AlInMnNi (P4/mmm), +1% biaxial strain in the (001) plane | MACE-MPA-0 (machine-learned potential) | volume 15 Å³/atom
Au3VSe3S (R3m) | SevenNet-l3i5 (machine-learned potential) | volume 30 Å³/atom
Hf₂Se₈TaZr, sheet, +1% in-plane uniaxial strain perpendicular to the shortest lattice vector | DFT (PBEsol) | transverse strain in the plane -0.185 %
zinc-blende CdS, uniaxially strained by -1% along [001] | DFT (PBE) | calculated smallest direct gap 1.115 eV; vs measured: unstrained CdS (cubic, F-43m): band gap 2.41 eV
A15 SiV₃, P = 12 GPa | r2SCAN meta-GGA | volume 12 Å³/atom; vs measured: SiV3 (Pm-3n) at ambient pressure: volume 13.03 Å³/atom (diffraction)
NbInS2 (P-6m2) | DFT (PBE) | energy of formation -0.9 eV/atom
wurtzite ZnO (P63mc) | B3LYP | calculated smallest direct gap 2.880 eV; vs measured: band gap 3.37 eV (wurtzite)
CGeSn₂ (P4̄m2), P = 2 GPa | DFT (PBEsol) | lowest optical phonon at the zone centre (negative if imaginary) 65.11 cm⁻¹
CsCl-type HgTe | DFT (PBE) | volume 28 Å³/atom; vs measured: HgTe (F-43m): volume 33.70 Å³/atom (diffraction)
LiNbO2 (P63/mmc) | GW (G0W0 from PBEsol) | calculated smallest direct gap 2.433 eV
LuNbO4 (Cmmm) | DFT (PBE) | hole mass (harmonic mean over directions) 3.462 m_e
ordered PbHf₀.₅Zr₀.₅O₃ (I4mm), +1% biaxial strain parallel to (110) | DFT (PBEsol) (remark: doubtful) | hole mass (harmonic mean over directions) 0.560 m_e
Ni₂PdSn (Fm3̄m) | DFT (PBEsol) | energy of formation -0.3 eV/atom
altaite (PbTe) | DFT-LDA (remark: doubtful) | mean electronic relative permittivity 33.16 | long-wavelength refractive index (mean over directions) 5.759; vs measured: electronic permittivity 32.8, refractive index 5.48 (at 18520 nm)
B₄Fe₄NiSm₂ (C2/m) | DFT (PBE) | energy of formation -0.3 eV/atom
Ag (R3̄m) | r2SCAN meta-GGA | lattice constant a 2.908 Å | lattice constant c 21.32 Å | density 10.33 g/cm³ | mean distance to the nearest neighbour 2.902 Å | shortest distance from Ag to another atom 2.902 Å; vs measured: Ag (Fm-3m): density 10.5 g/cm³ (bulk)
Mn (Fm-3m) | PET-OMAD-S (machine-learned potential) | volume 10 Å³/atom; vs measured: Mn (I-43m): volume 12.20 Å³/atom (diffraction)
Ni₃Pb₂Zn₃ (Pmm2), lattice parameters set to Ni₃Zn₃Sn₂ values | vdW-DF-cx | density of states within about 0.2 eV of the Fermi level 0.421 states/eV per atom
LaPb3 (Pm-3m) | DFT-LDA (remark: doubtful) | mean Fermi velocity 5.208 10⁵ m/s
CoFeLi₂O₄ (I4̄m2) | AM05 (remark: doubtful: it includes the strain energy of another functional's geometry) | energy of formation -1.6 eV/atom
KCr4O8 (I4/m) | PBE+U | volume 11 Å³/atom
CGePb₂ (P4̄m2) | PET-OMAD-S (machine-learned potential) | energy of formation 1.0 eV/atom
cubic BaTiO3 (Pm-3m), +1% uniaxial strain along [111] | DFT (PBEsol) | energy relative to the unstrained cell 1.142 meV/atom | uniaxial stress, positive in tension 3.027 GPa
Zr2MoN3 (P-3m1) | DFT (PBE) | density of states within about 0.2 eV of the Fermi level 0.498 states/eV per atom
ordered Cd₀.₅Hg₀.₅Se (P4̄m2) | DFT (PBEsol) | elastic constant C44 21.89 GPa | Poisson's ratio (Hill average) 0.370 | longitudinal speed of sound in a polycrystal 3.234 km/s | transverse speed of sound in a polycrystal 1.467 km/s | elastic Debye temperature 161.0 K
ordered InP₀.₈₇₅As₀.₁₂₅ (Fmm2), -1% biaxial strain parallel to (001) | GFN1-xTB (tight binding) | volume 27 Å³/atom
ordered CdS₀.₇₅Se₀.₂₅ (Amm2), uniaxially strained by +1.5% along [010] | DFT (PBE) | longest distance from Cd to its first shell of neighbours 2.668 Å | mean transverse strain -0.516 %
B1 CsI | MACE-MPA-0 (machine-learned potential) | volume 58 Å³/atom; vs measured: CsI (Pm-3m): volume 47.62 Å³/atom (diffraction)
ordered MgS₀.₅Se₀.₅ (P4/mmm), uniaxially strained by -0.75% along [110] | DFT-LDA | mean electron mass 0.31 m_e
Zr2Rh (I4/mcm), -2.25% biaxial strain in the (001) plane | r2SCAN meta-GGA | density of states within about 0.2 eV of the Fermi level 1.130 states/eV per atom | energy relative to the unstrained cell 15.48 meV/atom | mean in-plane stress, positive in tension -5.845 GPa
FeNi (R3̄m), +1.5% biaxial strain parallel to (0001) | DFT (PBE) | density of states within about 0.2 eV of the Fermi level 0.902 states/eV per atom | mean Fermi velocity 3.431 10⁵ m/s | spin polarisation near the Fermi level -57.87 % | largest spin moment on one atom 2.510 μB; vs measured: unstrained FeNi (alloy, Fm-3m): ordered moment 2.6 μB (for Fe, neutron diffuse scattering)
Ba₂O₆SnTi (Fm3̄m) | DFT (PBEsol) | lowest optical phonon at the zone centre (negative if imaginary) 120.0 cm⁻¹ | mean electronic relative permittivity 5.313 | long-wavelength refractive index (mean over directions) 2.305 | birefringence (extraordinary less ordinary index) 0.000